As measured, unstrained HfO2 (P21/c) has a volume of 11.53 Å³/atom (diffraction). OII-HfO2 (-1.2% biaxial strain in the (001) plane) was studied in MS-B86bl, where its cell volume per atom equals 10 A^3/atom. Al6Co3NiTi2 in I4mm was studied in r²SCAN, where its lattice parameter a equals 3.975 Å, its cell parameter along the c axis equals 19.61 Å, its crystal density equals 5.287 g/cm³, its avg. NN distance rNN equals 2.511 Å, its minimum first-shell distance around Co equals 2.443 Å and its longest Co bond length in the first coordination shell equals 2.465 Å. Hg3SSe2TeZn in Pmm2 was studied in GGA-PBEsol, where its bulk modulus B0 equals 52 GPa. Within r2SCAN+D3(BJ)-ATM, Ba3NbO8Ta in R3m is found to have a cell volume per atom of 17 A^3/atom. Sn2Ta in I4/mcm was studied in GGA-PBEsol, where its phonon-limited basal-plane resistivity at 300 K equals 30.87 μΩ-cm, its phonon resistivity ρph parallel to c at T = 300 K equals 19.23 μΩ-cm, its electron-phonon coupling constant λ equals 0.635 and its electron mean free path λ (300 K) equals 5.508 nm. Experimentally, unstrained TiCu (P4/nmm) has a volume of 14.22 Å³/atom (diffraction). Within PET-OMAD-S (machine-learned potential), gamma-TiCu in P4/nmm (+2.4% biaxial strain in the (100) plane) is found to have a cell volume per atom of 14 A^3/atom. GeSe2Ta in P-6m2 was studied in PET-MAD-S 1.6 (machine-learned potential), where its bulk modulus B0 equals 64 GPa. Within r2SCAN+rVV10, BaGa4Si4Sr3 in P-6m2 (remark: doubtful: it includes the strain energy of another functional's geometry) is found to have a SrGaSi–BaGaSi mixing energy (P-6m2 endmembers as reference) of 7.877 meV per atom. Ge2HfNb2Y in P4mm was studied in r²SCAN, where its phonon-limited basal-plane resistivity at 300 K equals 37.20 μΩ-cm, its phonon resistivity ρph parallel to c at T = 300 K equals 46.24 μΩ-cm, its electron-phonon coupling constant λ equals 0.411 and its electron mean free path λ (300 K) equals 4.292 nm. Within r²SCAN, HgSe3TeZn3 in P3m1 is found to have a formation energy per atom of -0.6 eV/atom. MnCo4Ga3 in R-3m was studied in optB86b-vdW, where its density of states within about 0.2 eV of the Fermi energy equals 0.526 states/eV per atom, its DOS spin polarization near EF equals 46.99 % and its largest single-site spin moment (m_max) equals 2.997 μ_B. Al3Ni5 in Cmmm was studied in GGA-PBEsol, where its cell volume per atom equals 11 A^3/atom. Cs2HgNa2P2 in R-3m was studied in GGA-PBEsol, where its directional harmonic mean hole mass ⟨1/mh*⟩⁻¹ equals 1.784 m0, its Hill-averaged shear modulus GH equals 4.75 GPa, its E_Hill equals 12.99 GPa, its elastic stiffness c11 equals 26.67 GPa and its elastic stiffness c12 equals 9.89 GPa. C3MoSi2 in Imm2 was studied in HSE, where its formation energy per atom equals 0.3 eV/atom. AuInLaPd in R3m was studied in r²SCAN, where its in-plane ρ0 × λ (⊥ c) equals 11.21 10⁻¹⁶ Ω m² and its ρλ figure of merit for c-axis transport equals 19.19 10⁻¹⁶ Ω m². Hg4Se2Te3Zn in I-4m2 was studied in GGA-PBEsol, where its Hill-averaged shear modulus GH equals 15.06 GPa, its E_Hill equals 40.80 GPa, its elastic stiffness c11 equals 72.59 GPa, its elastic stiffness c12 equals 27.66 GPa, its elastic stiffness c13 equals 40.82 GPa and its elastic stiffness c33 equals 57.99 GPa.